How well do first-principles methods describe Ag7NbS6 (Pc)?

Volume: calculated: DFT (r2SCAN) 21.26 Å³/atom; hybrid DFT (HSE06) 22.11 Å³/atom | measured: 20.50 Å³/atom (diffraction)